DFT results

With PET-OMAD-S (machine-learned potential), we obtain for tetragonal KN3 (space group No. 140) (uniaxial [100] strain of -3%) a volume per atom of 16.0 Å3/atom. As measured, unstrained KN3 (I4/mcm) has a volume of 16.62 Å³/atom (diffraction).

With HSE06, we obtain for WRuAg2 (space group No. 119) a lowest q = 0 optical phonon frequency ν_opt (minus sign if imaginary) of 92.86 cm^-1.